Simulation summary

* Ti₂ZrBa₃O₉ in Amm2, No. 38, +3% biaxial strain parallel to (100): DFT (PBE) mean electron effective mass 0.95 m_e
* Pb₅STe₄ in R3m, No. 160: WC calculated smallest direct gap 0.900 eV
* B20 cobalt monosilicide, +0.5% biaxial strain parallel to (001): PBEsol0 calculated band gap 0.80 eV
* GaIn₂Se₃ in C2/m, No. 12, -1.5% biaxial strain parallel to (001): HSE06@PBE calculated band gap 1.54 eV
* CrTiN₂ in P3m1, No. 156, uniaxial strain ε = +0.75% along [0001]: vdW-DF-cx density of states within about 0.2 eV of the Fermi level 0.662 states/eV per atom, mean Fermi velocity 3.359 10⁵ m/s, spin polarisation near the Fermi level -17.73 %, largest spin moment on one atom 2.075 μB
* GeSi7 in P3m1: GFN1-xTB (tight binding) volume 22.3 Å³/atom
* MgNb2O6 in P-421m, +0.75% uniaxial strain along [110]: HSE06@PBE calculated band gap 4.42 eV; vs measured: unstrained MgNb2O6 (Pbcn): optical gap 4.2 eV (single crystal, 15 K, optical absorption edge)
* AuPd in Pm3̄m, No. 221, in the unit cell of PdCu: WC density of states within about 0.2 eV of the Fermi level 0.514 states/eV per atom
* Cd₂Sn₂Se₃Te in P4/mmm, No. 123: r2SCAN meta-GGA density 6.513 g/cm³, mean distance to the nearest neighbour 2.963 Å, lattice constant a 5.926 Å, lattice constant c 6.003 Å, mean distance from the Cd site to its 6 nearest neighbours 2.976 Å
* Hg₄CI₄ in I4/mmm, No. 139: r2SCAN meta-GGA (remark: doubtful: it includes the strain energy of another functional's geometry) formation energy 0.44 eV/atom
* Ge3As4 in P63/m: PET-MAD-S 1.6 (machine-learned potential) (remark: without LO-TO splitting) highest zone-center phonon frequency 271 cm-1
* YSc2Al2N5 in R3m, -0.75% biaxial strain in the (10-10) plane: MACE-MPA-0+D3(BJ) (machine-learned potential) volume 10.5 Å³/atom
* Al₃Co₃TaTi in Pmm2, No. 25, at 6 GPa: revPBE density of states within about 0.2 eV of the Fermi level 0.858 states/eV per atom
* MoReW₂O₈, two-dimensional structure, biaxial in-plane strain ε = +1.5%: DFT (PBEsol) work function 4.94 eV
* Mo₃WS₈ in Imm2, No. 44: DFT-LDA calculated smallest direct gap 1.504 eV
* Mo₅W₃N₈ in P3̄m1, No. 164, -2% biaxial strain parallel to (0001): DFT (PBE) density of states within about 0.4 eV of the Fermi level 0.382 states/eV per atom